Computed values

## ZrVSe4 (space group C2/m)
rVV10 results
mean atomic volume: 24 Å³ per atom

## Ti6ZnSn2 (space group P-62m)
HSE06 results
mean atomic volume: 18 Å³ per atom

## ordered Ge<sub>0.6</sub>Si<sub>0.4</sub> (space group R-3m, no. 166), ε<sub>biax</sub> = +4.5% in the (0001) plane
LDA results
mean atomic volume: 22 Å³ per atom

## PbB<sub>2</sub>GeO<sub>6</sub> (space group R-3, no. 148)
B3LYP results
mean atomic volume: 11 Å³ per atom

## Be<sub>3</sub>Cd<sub>2</sub>Zn<sub>2</sub>Te<sub>7</sub> (space group R3m, no. 160)
r2SCAN results
mean atomic volume: 28 Å³ per atom

## Sc<sub>3</sub>Ru<sub>2</sub>Ni (space group P4/mmm, no. 123)
r2SCAN results
mean atomic volume: 16 Å³ per atom

## CuRhAl<sub>2</sub> (space group P4/mmm, no. 123)
PET-OMat-S (machine-learned potential) results
mean atomic volume: 13 Å³ per atom

## LaAg<sub>4</sub>In (space group Cmmm, no. 65)
HSE06 results
mean atomic volume: 22 Å³ per atom

## Ti<sub>3</sub>Ir<sub>2</sub>In<sub>3</sub> (space group P-62m, no. 189)
r2SCAN results
mean atomic volume: 18 Å³ per atom

## ZrCuSn (space group P-6m2, no. 187)
PBEsol results
mean atomic volume: 18 Å³ per atom

## CuSbSe (space group Pnma, no. 62)
PBEsol results
mean atomic volume: 24 Å³ per atom

## TaNb<sub>3</sub>N<sub>4</sub>O<sub>4</sub> (space group Cm, no. 8)
PBEsol results
mean atomic volume: 13 Å³ per atom

## Ta<sub>5</sub>Rh (space group P4/mmm, no. 123), ε<sub>biax</sub> = +1% in the (001) plane
PET-OMat-S (machine-learned potential) results
mean atomic volume: 18 Å³ per atom

## Al4Ga4P3As4Sb (space group Pm)
GFN1-xTB (tight binding) results
mean atomic volume: 23 Å³ per atom

## GaNbO<sub>4</sub> (space group I-4, no. 82), [110] axis strained uniaxially by -1%
HSE06 results
mean atomic volume: 25 Å³ per atom
lab value: unstrained GaNbO4 (C2): volume 12.59 Å³/atom (diffraction)

## GaAl3N4 (space group Pmn21)
r²SCAN+D3(BJ)-ATM results
mean atomic volume: 11 Å³ per atom

## SiGe (space group P21), -2% uniaxial strain along [100]
Tersoff (force field) results
mean atomic volume: 20 Å³ per atom

## LiFeZrSnO<sub>6</sub> (space group R3, no. 146)
OFR2 results
remark: not the ground state; doubtful: the cell isn't fully relaxed
mean atomic volume: 11 Å³ per atom

## LaPdCuZn (space group R3m, no. 160)
HISS results
mean atomic volume: 21 Å³ per atom

## ordered Mg<sub>0.4</sub>Zn<sub>0.6</sub>O (space group I-4m2, no. 119)
r2SCAN results
mean atomic volume: 12 Å³ per atom

## MgHgZn<sub>2</sub>Se<sub>4</sub> (space group P-4m2, no. 115), ε<sub>biax</sub> = -1.5% in the (001) plane
PBEsol+D3(BJ) results
mean atomic volume: 24 Å³ per atom

## Sr<sub>2</sub>ScBiO<sub>6</sub> (space group R-3, no. 148)
r²SCAN+D3(BJ)-ATM results
mean atomic volume: 14 Å³ per atom

## ZrV<sub>2</sub>C (space group P6<sub>3</sub>/mmc, no. 194)
r2SCAN results
mean atomic volume: 14 Å³ per atom

## CGe<sub>3</sub>Si<sub>8</sub> (space group P3m1, no. 156)
GFN1-xTB (tight binding) results
mean atomic volume: 21 Å³ per atom

## Nb2Mn (space group I4/mcm)
HISS results
mean atomic volume: 17 Å³ per atom

## KRhSe<sub>2</sub> (space group R3m, no. 160)
r2SCAN results
mean atomic volume: 23 Å³ per atom

## HfTa<sub>2</sub>TiN<sub>2</sub> (space group Pm, no. 6)
PBEsol results
mean atomic volume: 13 Å³ per atom

## HfTiN2O (space group I4mm), +1.6% biaxial strain in the (110) plane
BLYP+U results
mean atomic volume: 17 Å³ per atom

## RbAgInF<sub>6</sub> (space group C2, no. 5)
PET-MAD-S 1.6 (machine-learned potential) results
mean atomic volume: 19 Å³ per atom

## HfZrMoRh (space group F-43m, no. 216)
PET-OMat-S (machine-learned potential) results
mean atomic volume: 18 Å³ per atom

## BiSeO (space group I4/mmm)
r2SCAN results
mean atomic volume: 21 Å³ per atom

## BaSn<sub>3</sub>Te<sub>4</sub> (space group Cmmm, no. 65)
r2SCAN results
mean atomic volume: 35 Å³ per atom